Q: What does HSE06 give for Cu2CdSiSeS3 (Cm)?
A: The calculated band gap is 2.14 eV.

Q: What does BEEF-vdW, on RPBE's structures give for a (10-14)-oriented GaCo3Fe2 surface (P-3m1, No. 164)?
A: The H adsorption energy (BEEF-vdW) is -0.53 eV, the Cl adsorption energy (BEEF-vdW) is -1.65 eV and the hydrogen adsorption energy minus chlorine adsorption energy with the BEEF-vdW functional is 1.12 eV.

Q: What does HSE06 give for TiLa2O5 (Cmcm, No. 63)?
A: The volume per atom is 15.8 Å³/atom.
As measured, TiLa2O5 (Pnma) has a volume of 15.47 Å³/atom (diffraction).

Task: estimate the PBEsol result for Al35SiAs36 (P-3m1, No. 164).
Answer: net magnetic moment μ 0.00 Bohr magnetons per atom

Task: estimate the a search for surface states (r2SCAN) result for SrAs2O6 (P-31m, No. 162) (remark: may differ on a face or cut of like energy).
Answer: surface band gap (semilocal DFT) 3.77 eV

Q: What does r2SCAN give for Sr4Sn4O11 (P1)?
A: The net magnetic moment μ is 0.00 Bohr magnetons per atom.

Q: What does RPBE give for a (010)-oriented RhLaH surface (Cmcm, No. 63) (remark: on (010), next to La and Rh)?
A: The activation barrier Ea for dissociating gaseous N2 on the surface, calculated with the RPBE functional is 1.42 eV, the E_ads(dissociated N2, adjacent fragments, RPBE) is -0.68 eV and the RPBE transition-state energy for N2 dissociation is 1.42 eV.

Q: What does r2SCAN give for Ti16Hf16C32O (Cm, No. 8) (without spin polarization)?
A: The enthalpy of formation is -1.00 eV atom⁻¹.